DFT results

[PET-OMat-S (machine-learned potential)] trigonal Ga2AlN2P (P3m1, trigonal): volume = 14 A^3/atom
[mBEEF] greenockite (CdS), +1% uniaxial strain along [1-100]: volume = 26 A^3/atom [observed: unstrained CdS (P63mc): volume = 25.12 Å³/atom (diffraction)]
[rev-vdW-DF2] tetragonal ordered CdSe0.5Te0.5 (P4/nmm, tetragonal): volume = 25 A^3/atom
[DFT-PBEsol] tetragonal ScZnIn2 (P4/mmm, tetragonal): volume = 20 A^3/atom
[rev-vdW-DF2] trigonal W2TiS2Se2Te2 (P3m1, trigonal): volume = 22 A^3/atom
[PBEsol+SOC] Ta (Im-3m): volume = 18 A^3/atom [observed: volume = 18.01 Å³/atom (diffraction)]
[SG4] tetragonal SrGaAlSe4 (P4/nbm, tetragonal): volume = 26 A^3/atom
[HSE06+D3(BJ)] monoclinic C20H8N2S4 (P21, monoclinic), at 4.5 GPa: volume = 10 A^3/atom [observed: C20H8N2S4 (P21) at ambient pressure: volume = 12.16 Å³/atom (298 K, diffraction)]
[DFT-r2SCAN] monoclinic In2O3 (C2/m, monoclinic): volume = 12 A^3/atom [observed: In2O3 (R-3c): volume = 12.61 Å³/atom (diffraction)]
[SevenNet-0 (machine-learned potential)] rhombohedral BaIrGa2 (R-3m, rhombohedral): volume = 24 A^3/atom
[r²SCAN+rVV10] C6H10Cl4N4Ni (P-1): volume = 12 A^3/atom
[DFT-r2SCAN] Pb3SnO (Pm-3m): volume = 26 A^3/atom
[DFT-PBEsol] rock-salt SnSe, +2.25% biaxial strain in the (111) plane: volume = 27 A^3/atom [observed: unstrained SnSe (Fm-3m): volume = 27.27 Å³/atom (diffraction)]
[PET-OMat-S (machine-learned potential)] Ta3MnO8 (Cm) (remark: not the ground state): volume = 14 A^3/atom
[DFT-PBEsol] orthorhombic Mg2Pb2ZnSe5 (Imm2, orthorhombic): volume = 30 A^3/atom
[WC] orthorhombic PdAu5Ag4 (Cmmm, orthorhombic): volume = 17 A^3/atom
[DFT-HSE06] Li4Sr4Bi3Sb (I4mm), +1.5% uniaxial strain along [100]: volume = 29 A^3/atom
[DFT-PBEsol] tetragonal ordered In2.5Ga0.5Te4 (I-4, tetragonal), at 0.5 GPa: volume = 31 A^3/atom
[r²SCAN+rVV10] monoclinic C6H11F6N2P (P21/c, monoclinic): volume = 9 A^3/atom [observed: volume = 9.88 Å³/atom (173 K, diffraction)]
[DFT-r2SCAN] MoFe4Au (F-43m), +1% biaxial strain in the (001) plane (remark: doubtful): volume = 13 A^3/atom
[DFT-r2SCAN] orthorhombic YZnGa (Imm2, orthorhombic): volume = 20 A^3/atom
[r²SCAN+D3(BJ)] orthorhombic Se (C2221, orthorhombic), -2% uniaxial strain along [010] (remark: doubtful: it relaxed to a cell whose proportions differ from the given one's by over 8%): volume = 29 A^3/atom [observed: unstrained Se (P21/c): volume = 30.13 Å³/atom (diffraction)]
[PET-OMat-S (machine-learned potential)] cubic RhPtNiGa (F-43m, cubic), +0.75% biaxial strain in the (110) plane: volume = 14 A^3/atom
[SevenNet-0 (machine-learned potential)] tetragonal NaZnAsO4 (I-4, tetragonal): volume = 15 A^3/atom
[DFT-PBEsol] rhombohedral Al7P4Sb3 (R3m, rhombohedral): volume = 24 A^3/atom
[r²SCANh] double perovskite Cs2NaScCl6 (Fm-3m): volume = 29 A^3/atom
[WC] orthorhombic HfGeO4 (Cmmm, orthorhombic), -3.6% biaxial strain in the (100) plane: volume = 11 A^3/atom [observed: unstrained HfGeO4 (I41/a): volume = 10.34 Å³/atom (diffraction)]
[EAM (force field)] orthorhombic Ni2AgAl5 (Imm2, orthorhombic) (remark: doubtful: it relaxed to a cell whose proportions differ from the given one's by over 8%): volume = 15 A^3/atom
[PET-OMAD-S (machine-learned potential)] monoclinic Cu2PbS3 (Cc, monoclinic): volume = 21 A^3/atom
[MACE-MPA-0 (machine-learned potential)] rhombohedral Mo3Se4 (R-3, rhombohedral): volume = 22 A^3/atom [observed: volume = 21.06 Å³/atom (diffraction)]
[DFT-r2SCAN] monoclinic BaBiO3 (C2/m, monoclinic), at 3 GPa: volume = 16 A^3/atom [observed: BaBiO3 (C2/m) at ambient pressure: volume = 16.51 Å³/atom (diffraction)]
[BEEF-vdW] triclinic C18H12N2S2 (P-1, triclinic), at 8 GPa (remark: doubtful: the cell isn't fully relaxed): volume = 8 A^3/atom